First-principles data

| compound | space group | case | functional | remark | result | lab value |
|---|---|---|---|---|---|---|
| orthorhombic ZnSiO3 | Ibam | [001] axis strained by +2%, remaining dimensions unchanged | r2SCAN+D3(BJ) | - | minimum optical phonon frequency ω_min at the Γ point (imaginary modes negative) 26.19 cm-1; average electronic part of the relative permittivity 2.587; n_avg (long-wavelength limit, mean over directions) 1.608 | unstrained ZnSiO3 (amorphous): refractive index = 1.65 (at 589 nm) |
| orthorhombic silver titanium selenide Ag2TiSe3 | Cmc2_1 | - | MACE-MPA-0 (machine-learned potential) | - | minimum optical phonon frequency ω_min at the Γ point (imaginary modes negative) 30.54 cm-1 | - |
| tetragonal intermetallic AgPtCuAl5 | P4mm | - | PET-OMat-S (machine-learned potential) | - | minimum optical phonon frequency ω_min at the Γ point (imaginary modes negative) 26.24 cm-1 | - |
| monoclinic Si | C2/m | (010)-plane biaxial strain: +2.4% | DFT-LDA | - | minimum optical phonon frequency ω_min at the Γ point (imaginary modes negative) 90.45 cm-1 | - |
| monoclinic strontium magnesium lead telluride SrMg2PbTe4 | P2/m | - | SevenNet-l3i5 (machine-learned potential) | - | minimum optical phonon frequency ω_min at the Γ point (imaginary modes negative) 27.08 cm-1 | - |
| monoclinic aluminum tungsten oxide Al2W2O7 | C2/m | - | GGA-PBEsol | - | minimum optical phonon frequency ω_min at the Γ point (imaginary modes negative) -177.8 cm-1 | - |
| orthorhombic intermetallic TaCoPtAl5 | Pmm2 | - | EAM (force field) | doubtful: it relaxed to a cell whose proportions differ from the given one's by over 8% | minimum optical phonon frequency ω_min at the Γ point (imaginary modes negative) 79.96 cm-1 | - |
| trigonal LiRbGeF6 | P312 | - | GGA-PBEsol | - | minimum optical phonon frequency ω_min at the Γ point (imaginary modes negative) 66.54 cm-1; average electronic part of the relative permittivity 1.938; onset of the high-absorption region (α ≥ 10/μm) 7.022 eV; R(589 nm) 3.128 %; refractive index at 589 nm 1.430; imaginary part of the refractive index at 589 nm 0.000 | - |
| trigonal Ce2STeH2 | P-3m1 | - | SevenNet-l3i5 (machine-learned potential) | - | minimum optical phonon frequency ω_min at the Γ point (imaginary modes negative) 77.99 cm-1 | - |
| rhombohedral intermetallic Ni2AuIn4 | R-3m | - | SevenNet-l3i5 (machine-learned potential) | - | minimum optical phonon frequency ω_min at the Γ point (imaginary modes negative) 53.32 cm-1 | - |
| monoclinic hafnium molybdenum platinum sulfide HfMoPtS6 | Cm | - | rVV10 | - | minimum optical phonon frequency ω_min at the Γ point (imaginary modes negative) 61.40 cm-1 | - |
| Y2AuPt3 | P4mm | - | HSE12 | - | minimum optical phonon frequency ω_min at the Γ point (imaginary modes negative) 35.42 cm-1 | - |
| UNi2In | Fm-3m | +1.2% biaxial strain in the (001) plane | SevenNet-l3i5 (machine-learned potential) | - | minimum optical phonon frequency ω_min at the Γ point (imaginary modes negative) -35.73 cm-1 | - |
| tetragonal intermetallic CoPtNi2Al4 | P4mm | - | GGA-PBEsol | - | minimum optical phonon frequency ω_min at the Γ point (imaginary modes negative) 78.89 cm-1 | - |
| tetragonal zinc aluminum hafnium nitride ZnAl2HfN4 | I-42m | - | GGA-PBEsol | - | minimum optical phonon frequency ω_min at the Γ point (imaginary modes negative) 167.2 cm-1; average electronic part of the relative permittivity 5.857; n_avg (long-wavelength limit, mean over directions) 2.420; n_e − n_o 0.038 | - |
| monoclinic lead cobalt fluoride PbCoF4 | C2/m | - | GGA-PBEsol | - | minimum optical phonon frequency ω_min at the Γ point (imaginary modes negative) 64.72 cm-1 | - |
| Nb3Ru4Ni | I4/mmm | - | GGA-PBEsol | - | minimum optical phonon frequency ω_min at the Γ point (imaginary modes negative) -75.44 cm-1 | - |
| orthorhombic ordered YP0.25Sb0.75 | Cmmm | - | MACE-MPA-0 (machine-learned potential) | - | minimum optical phonon frequency ω_min at the Γ point (imaginary modes negative) 66.30 cm-1 | - |
| cubic intermetallic RhSn2 | Fm-3m | - | MACE-MPA-0 (machine-learned potential) | - | minimum optical phonon frequency ω_min at the Γ point (imaginary modes negative) 125.4 cm-1 | - |
| rosiaite (PbSb2O6) | - | -0.75% axial strain in the [1-100] direction | GGA-PBEsol | - | minimum optical phonon frequency ω_min at the Γ point (imaginary modes negative) 75.72 cm-1; average electronic part of the relative permittivity 4.502; n_avg (long-wavelength limit, mean over directions) 2.122 | unstrained PbSb2O6 (P-31m): refractive index = 1.92 (at 589 nm, along c, immersion in Cargille liquids) |
| orthorhombic ZrSi3C4 | Amm2 | - | GFN1-xTB (tight binding) | - | minimum optical phonon frequency ω_min at the Γ point (imaginary modes negative) 115.4 cm-1 | - |
| rhombohedral GaScB2O6 | R-3 | - | SevenNet-0 (machine-learned potential) | - | minimum optical phonon frequency ω_min at the Γ point (imaginary modes negative) 197.5 cm-1 | - |
| orthorhombic cerium iron germanide Ce2FeGe4 | Amm2 | - | PET-OMat-S (machine-learned potential) | - | minimum optical phonon frequency ω_min at the Γ point (imaginary modes negative) 40.43 cm-1 | - |
| tetragonal intermetallic CaTaNbIr3 | I4/mmm | - | PET-OMat-S (machine-learned potential) | - | minimum optical phonon frequency ω_min at the Γ point (imaginary modes negative) 50.21 cm-1 | - |
| AgCu2PO4 | I-42m | - | MACE-MPA-0 (machine-learned potential) | - | minimum optical phonon frequency ω_min at the Γ point (imaginary modes negative) -49.59 cm-1 | - |
| TaW4Mo5 | P4/mmm | - | EAM (force field) | - | minimum optical phonon frequency ω_min at the Γ point (imaginary modes negative) 59.46 cm-1 | - |
| tetragonal niobium cobalt nickel silicide Nb2Co3NiSi4 | P-4m2 | - | DFT-LDA | - | minimum optical phonon frequency ω_min at the Γ point (imaginary modes negative) 108.2 cm-1 | - |
| tetragonal intermetallic Cu2CoAl2 | I4/mmm | - | PET-OMat-S (machine-learned potential) | - | minimum optical phonon frequency ω_min at the Γ point (imaginary modes negative) 139.5 cm-1 | - |
| orthorhombic Ag2SbAsSe4 | Imma | - | PET-MAD-S 1.6 (machine-learned potential) | - | minimum optical phonon frequency ω_min at the Γ point (imaginary modes negative) -73.51 cm-1 | - |
| rhombohedral manganese cobalt fluoride MnCoF6 | R-3 | - | GGA-PBEsol | not the ground state | minimum optical phonon frequency ω_min at the Γ point (imaginary modes negative) 103.9 cm-1 | - |
| rhombohedral Zn2Cd5Se2Te5 | R3m | - | SevenNet-0 (machine-learned potential) | - | minimum optical phonon frequency ω_min at the Γ point (imaginary modes negative) 16.02 cm-1 | - |
| hexagonal intermetallic MgZrPd | P-62m | - | HSE | - | minimum optical phonon frequency ω_min at the Γ point (imaginary modes negative) 86.83 cm-1 | - |